GGA-PBEsol gives SiCO4 [C2221] a lattice parameter along the a axis of 6.263 Å, a lattice parameter b of 6.266 Å, a c-axis lattice parameter of 6.237 Å, a density of 2.825 g cm⁻³, an average nearest-neighbor distance of 1.426 Å and a closest atom–atom distance of 1.383 Å. r²SCAN gives Zn on a lattice site (ZnCu) in fcc Cu (sublattice concentration 1/27) a lattice parameter along the a axis of 3.586 Å, an average bond length at the dopant site (12 nearest neighbors) of 2.547 Å and a volumetric strain based on volume per atom of 0.645 %. GGA-PBEsol gives TaNbN [P4/nmm] a lattice parameter along the a axis of 3.120 Å, a c-axis lattice parameter of 7.917 Å, a density of 12.41 g cm⁻³, an average nearest-neighbor distance of 2.199 Å and a closest atom–atom distance of 2.194 Å. GGA-PBEsol gives In2AlP2As [I-4m2] a lattice parameter along the a axis of 4.104 Å, a c-axis lattice parameter of 17.41 Å, a density of 4.455 g cm⁻³, an average nearest-neighbor distance of 2.484 Å and a mean separation ⟨d⟩ between aluminum and its 4 closest neighbors of 2.405 Å. GGA-PBE predicts that Pb3Sn2S4Se [R3m] has a lattice parameter along the a axis of 4.232 Å, a c-axis lattice parameter of 51.91 Å, a density of 6.596 g cm⁻³, an average nearest-neighbor distance of 2.961 Å and a closest atom–atom distance of 2.913 Å. GGA-PBE gives Al3P2As [P1] a lattice parameter along the a axis of 3.947 Å, a lattice parameter b of 6.832 Å and a c-axis lattice parameter of 10.43 Å. GGA-PBEsol predicts that a Te-on-As substitution (TeAs) in CuPt-ordered Ga2PAs (sublattice concentration 1/7) has a lattice parameter along the a axis of 3.957 Å, a c-axis lattice parameter of 19.42 Å, an average bond length at the dopant site (4 nearest neighbors) of 2.665 Å and a volumetric strain based on volume per atom of 2.826 %. r²SCAN gives Be2GaTi3 [P-3m1] a lattice parameter along the a axis of 4.257 Å and a c-axis lattice parameter of 5.230 Å. DFT-LDA predicts that a C-on-N substitution (CN) (next to 4 Nb and 2 Ta) in TaNbN2 [Pmm2] (x_C = 12.5%) has a lattice parameter along the a axis of 2.845 Å, a lattice parameter b of 2.927 Å, a c-axis lattice parameter of 5.074 Å, an average bond length at the dopant site (6 nearest neighbors) of 2.205 Å and a volumetric strain based on volume per atom of 0.562 %. GGA-PBE gives TiAl4 [C2/m] a lattice parameter along the a axis of 9.759 Å, a lattice parameter b of 3.277 Å, a c-axis lattice parameter of 6.837 Å, a density of 3.186 g cm⁻³, an average nearest-neighbor distance of 2.708 Å and an angle β between the conventional lattice vectors a and c of 132.0 deg. GGA-PBEsol gives a B-on-C substitution (BC) (site 4 of 4) in Si3C2 [R3m] (x_B = 25%) a lattice parameter along the a axis of 3.133 Å, a c-axis lattice parameter of 42.84 Å, a mean dopant–nearest-neighbour distance of 1.606 Å and a volumetric strain based on volume per atom of 3.489 %. GGA-PBEsol predicts that HfTiSi4 [F222] has a lattice parameter along the a axis of 4.889 Å, a lattice parameter b of 8.369 Å and a c-axis lattice parameter of 8.689 Å. r²SCAN+rVV10 predicts that a Sb-on-Pt substitution (Sb_Pt) in VPtS4 [P-3m1] (sublattice concentration 1/4) has a lattice parameter along the a axis of 3.463 Å, a c-axis lattice parameter of 10.78 Å, an average bond length at the dopant site (6 nearest neighbors) of 2.498 Å and a volumetric strain based on volume per atom of 1.077 %. GGA-PBE gives an Al-on-Sn substitution (AlSn) in a sheet of SnBiSbTe4 (sublattice concentration 1/4) a lattice parameter along the a axis of 4.389 Å, a vertical distance between the top and bottom atoms of 11.17 Å, an average bond length at the dopant site (6 nearest neighbors) of 2.964 Å and an areal strain based on area per atom of -0.497 %. GGA-PBEsol predicts that a S-on-N substitution (SN) (site 1 of 3) in Zr3CN2 [P-1] (sublattice concentration 1/8) has a lattice parameter along the a axis of 3.286 Å, a lattice parameter b of 5.707 Å, a c-axis lattice parameter of 8.673 Å, an average bond length at the dopant site (6 nearest neighbors) of 2.466 Å and a volumetric strain based on volume per atom of 3.649 %. GGA-PBE gives a thin film exposing the (11-20) face of GeTe (thickness t ≈ 13 Å) a lattice parameter along the a axis of 4.377 Å, a lattice parameter b of 7.321 Å, an average nearest-neighbor distance of 2.809 Å and a vertical distance between the top and bottom atoms of 10.81 Å. GGA-PBEsol predicts that GeFe2O4 [I41/amd] has a lattice parameter along the a axis of 5.898 Å and a c-axis lattice parameter of 8.344 Å. GGA-PBE predicts that Se substituting for N in Ge3N4 [I-43d] (1 in 16) has a lattice parameter along the a axis of 7.046 Å, an average bond length at the dopant site (3 nearest neighbors) of 2.361 Å and a volumetric strain based on volume per atom of 6.581 %. GGA-PBEsol predicts that Si substituting for Al in GaAlO3 [R3c] (1 in 8) has a lattice parameter along the a axis of 4.909 Å, a c-axis lattice parameter of 13.20 Å, an average bond length at the dopant site (6 nearest neighbors) of 1.830 Å and a volumetric strain based on volume per atom of 0.748 %. GGA-PBEsol gives a Pb-on-Zr substitution (PbZr) in HfZrCN [R3m] (x_Pb = 6.25%) a lattice parameter along the a axis of 3.253 Å, a c-axis lattice parameter of 15.94 Å, an average bond length at the dopant site (6 nearest neighbors) of 2.438 Å and a volumetric strain based on volume per atom of 1.042 %. When AgCuO2 (C2/m) is measured, a = 6.076, b = 2.809, c = 5.873 Å (neutron powder diffraction, on the paper's own axes). GGA-PBE gives AgCuO2 [C2/m] a lattice parameter along the a axis of 6.651 Å, a lattice parameter b of 2.832 Å, a c-axis lattice parameter of 5.996 Å, a density of 6.457 g cm⁻³, an average nearest-neighbor distance of 1.943 Å and an angle β between the conventional lattice vectors a and c of 112.1 deg. GGA-PBEsol predicts that Ge7C [Cm] has a lattice parameter along the a axis of 12.67 Å, a lattice parameter b of 3.821 Å, a c-axis lattice parameter of 6.658 Å and an angle β between the conventional lattice vectors a and c of 99.97 deg. GGA-PBE gives CoAl2 [P-3m1] a lattice parameter along the a axis of 2.749 Å, a c-axis lattice parameter of 12.96 Å, a density of 4.422 g cm⁻³, an average nearest-neighbor distance of 2.567 Å and a closest atom–atom distance of 2.442 Å. PBE+D3(BJ) gives an As-on-S substitution (AsS) (site 2 of 2) in SnSSe [P3m1] (sublattice concentration 1/8) a lattice parameter along the a axis of 3.789 Å, a c-axis lattice parameter of 11.36 Å, an average bond length at the dopant site (3 nearest neighbors) of 2.716 Å and a volumetric strain based on volume per atom of -1.951 %.